Simulation summary

orthorhombic Rh<sub>5</sub>Ga<sub>2</sub>As (Pbam, #55) | r²SCAN | cell volume per atom 14 Å³ per atom
tetragonal BeIn<sub>2</sub>S<sub>4</sub> (I-42m, #121) | r²SCAN | cell volume per atom 23 Å³ per atom
rhombohedral Ca<sub>2</sub>SbI (R-3m, #166) | r2SCAN+rVV10 | cell volume per atom 34 Å³ per atom
chalcopyrite CuAlSe2 (I-42d) | r²SCAN | cell volume per atom 22 Å³ per atom [measured: volume 21.54 Å³/atom (diffraction)]